Computed values

HSE06 gives BaRuAsO$_{6}$ [P312] (remark: not the ground state) a cell volume per atom of 14.2 A^3/atom.
r2SCAN+SOC predicts that NbW$_{2}$TiC$_{4}$ [Cmm2] has a cell volume per atom of 10.8 A^3/atom.
r²SCAN predicts that CsPbTlCl$_{6}$ [P312] ((11$\bar{2}$0) biaxial strain, ε = +2%) has a cell volume per atom of 38.7 A^3/atom.
BLYP predicts that BaSr$_{3}$Cu$_{4}$Sb$_{4}$ [C2/m] has a cell volume per atom of 29.1 A^3/atom.
PBEsol gives CdSiP2 [I-42d] a cell volume per atom of 21.0 A^3/atom.
TPSS predicts that Rh$_{3}$Cu [P4/mmm] has a cell volume per atom of 13.3 A^3/atom.
In experiments on unstrained Si (Ia-3), the volume is 18.26 Å³/atom (diffraction). vdW-DF2 gives Si [Ia$\bar{3}$] ((111) biaxial strain, ε = +0.5%) a cell volume per atom of 20.5 A^3/atom.
HSE06 gives RbCu3Se2 [P-3m1] a cell volume per atom of 29.2 A^3/atom.